Simulation summary

| Compound | Space group | Case | Method | Result | measured |
|---|---|---|---|---|---|
| SiWO5 | Pm, No. 6 | - | GGA-PBEsol | calculated direct gap Eg,dir 2.749 eV | - |
| TaCo2Al | P4/mmm, No. 123 | - | GGA-PBEsol | density 10.57 g/cc; average nearest-neighbor distance 2.552 Å; unit-cell edge length a 4.161 Å; unit-cell edge length c 2.955 Å; mean Ta-site bond distance (CN = 8) 2.552 Å | - |
| tetragonal BiOBr | P4/nmm, No. 129 | +0.75% axial strain in the [100] direction | optB88-vdW | V/N 22.0 Å³ per atom | unstrained BiOBr (P4/nmm): volume = 20.64 Å³/atom (diffraction) |
| Sr2TiNbO6 | P4/mmm, No. 123 | +0.8% axial strain in the [001] direction | GGA-PBEsol | avg. transverse strain εT -0.149 % | - |
| AuGaSSe | R3m | - | PBE+D3(BJ) | DOS near EF (about ±0.2 eV) 0.174 states/eV per atom; avg. Fermi velocity vF 3.480 10⁵ m/s | - |
| WPtGe | P-62m, No. 189 | - | rSCAN | calculated bandgap 0.00 eV | - |
| AuIn4 | Ccce, No. 68 | +2% biaxial strain parallel to (010), zero out-of-plane strain | r²SCAN | DOS near EF (about ±0.2 eV) 0.383 states/eV per atom; average in-plane normal stress (+ tensile, − compressive) 2.050 GPa | - |
| K2Sb2Al2O7 | P-3m1, No. 164 | +2.4% shear deformation between [1-100] and [0001] | r2SCAN+D3(BJ)-ATM | εs 7.0 | - |